{"formula": "WMo3S8", "sg": "Pmm2", "case": "+2% biaxial strain parallel to (010)", "xc": "r2SCAN+D3(BJ)", "cell volume per atom [A^3/atom]": 18.5}
{"formula": "In2Ga3N5", "sg": "R3m", "case": "-2.4% biaxial strain parallel to (0001)", "xc": "DFT (PBEsol)", "cell volume per atom [A^3/atom]": 12.5}
{"formula": "GeSb2Se2Te2", "sg": "Imm2", "xc": "PET-OMAD-S (machine-learned potential)", "cell volume per atom [A^3/atom]": 28.4}
{"formula": "Y2AuAgSb4", "sg": "P-4m2", "xc": "PET-OMat-S (machine-learned potential)", "remark": "without LO-TO splitting", "highest Γ-point phonon frequency [cm^-1]": 152}
{"formula": "Pb3Zr2TiO9", "sg": "Pm", "case": "+0.8% biaxial strain parallel to (010)", "xc": "r2SCAN meta-GGA", "energy relative to the unstrained structure [meV atom⁻¹]": 0.950, "avg. in-plane stress (+ = tension) [GPa]": 1.583}
{"formula": "antifluorite magnesium stannide", "xc": "r2SCAN+SOC", "remark": "doubtful", "Voigt–Reuss–Hill shear modulus [GPa]": 31.97, "Young's modulus (Voigt–Reuss–Hill average) [GPa]": 77.83, "elastic tensor component C11 [GPa]": 80.10, "elastic tensor component C12 [GPa]": 28.72, "elastic tensor component C44 [GPa]": 37.01, "isotropic Poisson ratio (VRH)": 0.217, "experimental value": "shear modulus = 34.2 GPa (Voigt average from measured stiffnesses), C11 = 82.4 GPa, C12 = 20.8 GPa, C44 = 36.6 GPa (sound velocities)"}
{"formula": "Fe2Se3O9", "sg": "P63/m", "case": "+1.5% strain applied along the [0001] axis", "xc": "LDA+U", "remark": "not the ground state", "largest atomic spin magnetic moment [Bohr magnetons]": 4.105}
{"formula": "CsInCl4", "sg": "P42/nmc", "case": "pressurized to 4 GPa", "xc": "DFT (PBEsol)", "(V − V0)/V0 [%]": -20.75}
{"formula": "KBiZr2O6", "sg": "C2/m", "case": "+1.5% biaxial strain parallel to (010)", "xc": "DFT (PBE)", "cell volume per atom [A^3/atom]": 19.1}
{"formula": "YSc2N3", "sg": "Cmcm", "case": "-0.75% strain applied along the [010] axis", "xc": "PET-OMat-S (machine-learned potential)", "lowest optical phonon frequency at Γ (imaginary shown as negative) [cm^-1]": 127.5}
{"formula": "Ta3WMo4N4", "sg": "P4mm", "xc": "DFT (PBEsol)", "average DOS within approximately ±0.4 eV of the Fermi level [states/eV per atom]": 0.318}
{"formula": "ScPb2TaSe6", "sg": "Fm-3m", "xc": "DFT (PBE)", "cell volume per atom [A^3/atom]": 27.1}
{"formula": "Ta2V3Si", "sg": "P63/mmc", "xc": "DFT (PBE)", "cell volume per atom [A^3/atom]": 14.8}
{"formula": "TiMoTe4", "sg": "P-6m2", "case": "+2.4% biaxial strain parallel to (0001)", "xc": "rVV10", "lattice parameter a [Å]": 3.788, "unit-cell edge length c [Å]": 13.75, "crystallographic density Dx [g/cm3]": 6.361, "mean NN distance [Å]": 2.816, "shortest bond length from Te to its first coordination sphere [Å]": 2.809, "longest center-to-vertex distance in the Te coordination polyhedron [Å]": 2.823}
{"formula": "wurtzite zinc(II) selenide", "xc": "DFT (PBEsol)", "elastic tensor component C33 [GPa]": 122.9, "elastic tensor component C44 [GPa]": 23.20}
{"formula": "rock-salt hafnium mononitride", "sg": "Fm-3m", "xc": "DFT (PBE)", "crystallographic density Dx [g/cm3]": 13.58, "mean NN distance [Å]": 2.274, "lattice parameter a [Å]": 4.549, "mean distance between the nitrogen site and the 6 closest atoms [Å]": 2.274, "experimental value": "density = 13.9 g/cm³ (cubic), a = 4.518 Å (fcc)"}
{"formula": "CsFeTiF6", "sg": "Imma", "xc": "PBE+U", "theoretical band gap on the k-point mesh, which may exceed the true gap (0 if below 0.1 eV) [eV]": 0.00}
{"formula": "BP (boron phosphide)", "sg": "P63/mmc", "xc": "DFT (PBEsol)", "cell volume per atom [A^3/atom]": 10.1, "experimental value": "BP (F-43m): volume = 11.68 Å³/atom (diffraction)"}
{"formula": "ScLuO3", "sg": "P-3m1", "xc": "MACE-MPA-0 (machine-learned potential)", "lowest optical phonon frequency at Γ (imaginary shown as negative) [cm^-1]": 68.91}
{"formula": "Sc2O3", "sg": "R3m", "xc": "DFT (PBEsol)", "static dielectric constant κ": 25.6, "experimental value": "Sc2O3 (phase not stated): static permittivity = 14 (single crystal, 298 K, 50 Hz to 50 kHz)"}
{"formula": "W2NbCN2", "sg": "Cm", "case": "Cm-type order, 67% pairs of dissimilar atoms", "xc": "TPSS", "average DOS within approximately ±0.4 eV of the Fermi level [states/eV per atom]": 0.377}
{"formula": "Ca2ZrTiO6", "sg": "P4mm", "xc": "SevenNet-0 (machine-learned potential)", "remark": "doubtful: it relaxed to a cell whose proportions differ from the given one's by over 8%", "total-energy difference E − E_P4/mmm [meV atom⁻¹]": -70.15}
{"formula": "hcp lanthanum", "sg": "P63/mmc", "case": "+2.4% strain applied along the [11-20] axis", "xc": "DFT-LDA", "theoretical band gap [eV]": 0.00, "experimental value": "unstrained La (fcc, Fm-3m): band gap = 0 eV (a metal, no gap)"}
{"formula": "Mg3ZnO4", "sg": "P3m1", "case": "-1.5% biaxial strain in the (11-20) plane", "xc": "PBE+D4", "harmonic mean of the directional hole effective masses [mₑ]": 1.055}